DFT results

| Crystal | Space group | System | Functional | Remark | Highest-frequency Γ mode without LO–TO splitting [cm-1] | experiment |
|---|---|---|---|---|---|---|
| rhombohedral InGa6P7 | R3m, No. 160 | -2% isotropic strain within the (0001) plane | DFT-PBEsol | without LO-TO splitting | 395 | - |
| NiAs-type AlAs | P63/mmc, No. 194 | +1.2% isotropic strain within the (0001) plane | DFT-HSE06 | without LO-TO splitting | 417 | unstrained AlAs (zinc blende, F-43m): highest zone-centre phonon = 363 cm⁻¹ (Raman) |
| LuVO4 | Cmcm | - | DFT-PBEsol | doubtful; without LO-TO splitting | 935 | LuVO4 (I41/amd): highest zone-centre phonon = 899 cm⁻¹ (Raman) |
| La3ZnIn2 | P4/mmm | - | DFT-PBEsol | without LO-TO splitting | 119 | - |
| La2BiO2 | I4/mmm | +0.8% biaxial strain in the (001) plane | DFT-PBEsol | without LO-TO splitting | 425 | - |
| trigonal La3Sb2Te | P-3m1, No. 164 | - | DFT-HSE06 | without LO-TO splitting | 147 | - |
| tetragonal LaRu2SiAs | I4mm, No. 107 | P = 2 GPa | PET-MAD-S 1.6 (machine-learned potential) | without LO-TO splitting | 334 | - |
| Rb2SiH6 | Fm-3m | - | PET-OMAD-S (machine-learned potential) | without LO-TO splitting | 1734 | highest zone-centre phonon = 1742 cm⁻¹ (powder, Raman) |